[r²SCAN] CaAu5In (I-4m2): energy of formation = -0.47 eV per atom
[r²SCAN+U] CoMg3O4 (I4/mmm): energy of formation = -2.60 eV per atom
[PBE] BeSi2Ti2 (Immm): energy of formation = -0.62 eV per atom
[r²SCAN] PtZr2 (I4/mcm): energy of formation = -0.82 eV per atom
[PBE] CdCl5Tl3 (I4/mcm): energy of formation = -1.07 eV per atom
[PBE] Ca6CuPb2P (P21/c): energy of formation = -0.55 eV per atom
[PBE] CuLu2Si3 (Fmmm): energy of formation = -0.65 eV per atom
[r²SCAN] HfMoO7Te (R3): energy of formation = -2.30 eV per atom
[r²SCAN] MgNiZnSn (F-43m): energy of formation = 0.02 eV per atom
[r²SCAN] WReCo2Si2 (Cmc21): energy of formation = -0.34 eV per atom
[PBE] fluorite-type terbium dihydride: energy of formation = -0.69 eV per atom [experimental value: formation enthalpy -50.9 kcal/mol (from dissociation pressures)]
[r²SCAN+rVV10] B2O6TiTl2 (R-3m): energy of formation = -2.35 eV per atom
[r²SCAN+rVV10] BiCl2O2Sc (P4mm): energy of formation = -2.33 eV per atom
[r²SCAN+U+rVV10] LiMnO2 (P-1): energy of formation = -2.07 eV per atom [experimental value: LiMnO2 (Pmmn): formation enthalpy -839.4 kJ/mol (powder, 300 K)]
[r²SCAN+rVV10] CuS6Ta3 (P6_3/mcm): energy of formation = -1.13 eV per atom
[r²SCAN+D4] Ag2Se (P212121): energy of formation = -0.13 eV per atom [experimental value: formation enthalpy -38 kJ/mol (298 K)]
[r²SCAN+rVV10] NbO5PbTl3 (Cm): energy of formation = -1.65 eV per atom
[r²SCAN+D4] PH2Cl (P212121): energy of formation = -0.28 eV per atom
[r²SCAN] Nb2WB6 (P6/mmm): energy of formation = -0.53 eV per atom
[PBE] KAu (potassium auride) (F-43m): energy of formation = -0.14 eV per atom
[r²SCAN] BeCs2O8Ti3 (P-4m2): energy of formation = -2.97 eV per atom
[r²SCAN+U] Li2CrF4 (P4/mcc): energy of formation = -2.89 eV per atom
[r²SCAN] Ag2BaSe4Ti (Cc): energy of formation = -1.14 eV per atom
[r²SCAN] Mg2MnPBr3 (Pmm2): energy of formation = -1.28 eV per atom
[r²SCAN] Ba2LaRuO6 (R-3): energy of formation = -2.65 eV per atom
[r²SCAN] B2Be7Se10 (C2): energy of formation = -0.69 eV per atom
[PBE] Fe2O6Sr (P-31m): energy of formation = -1.62 eV per atom
[r²SCAN] K2Ag2IrO4 (C2/m): energy of formation = -0.87 eV per atom
[r²SCAN+rVV10] Cl4Li2Pb (I4/mmm): energy of formation = -1.71 eV per atom
[r²SCAN] AuCl2Li (R-3m): energy of formation = -1.18 eV per atom
[r²SCAN] SbSI (antimony sulfoiodide) (Pnma): energy of formation = -0.37 eV per atom [experimental value: SbSI (phase not stated): formation enthalpy -25.4 kcal/mol (vapour pressure measurement)]
[r²SCAN] CaB2O4 (C2): energy of formation = -2.90 eV per atom [experimental value: CaB2O4 (Pbcn): formation enthalpy -2030.9 kJ/mol (single crystal, 298 K)]